According to r2SCAN+rVV10, the V$_\text{Bi}^{0}$ defect in YBi$_3$S$_6$ in P2$_1$/m has a change of the net moment by a vacancy of 1 μB.
According to r²SCAN, ZrTiAs$_2$ in P6$_3$mc has a volume of 18.9 Å³/atom.
At the r2SCAN+U level, GaVO$_4$ in Cmcm shows a bulk modulus of 112 GPa.
At the r²SCAN level, Np$_2$Ir$_3$Ge in P6$_3$/mmc shows a net magnetic moment of 0.00 μB/atom.
According to r2SCAN+rVV10, Fe$_3$Pd$_8$ in C2/m has a net magnetic moment of 1.11 μB/atom.
According to r²SCAN, a (001)-oriented Ta$_6$W$_5$Ir surface in Immm has an adsorption energy of H2O by r2SCAN of -0.80 eV and an adsorption energy of H2O less that of NH3 by r2SCAN of 0.311 eV.
According to r2SCAN+rVV10, Cu$_2$HgSe$_3$ in R3m has a volume of 22.6 Å³/atom.
According to r²SCAN, BaY$_2$O$_4$ in Pnma has an energy of a vacancy of O in a face of 6.26 eV.
At the r²SCAN level, Mg$_3$Ir$_4$Sn in Pmmm shows a shear modulus of 95 GPa and a Young's modulus of 241 GPa.
At the r²SCAN level, CaPd$_2$Ge$_2$ in I4/mmm shows a shear modulus of 32 GPa and a Young's modulus of 86 GPa.
According to r²SCAN, CaNb$_2$N$_4$ in Pnma has a formation energy of -1.26 eV/atom.
At the rev-vdW-DF2 level, GaTe in R-3m shows a volume of 30.9 Å³/atom. In experiments on GaTe (C2/m), the volume is 29.94 Å³/atom (diffraction).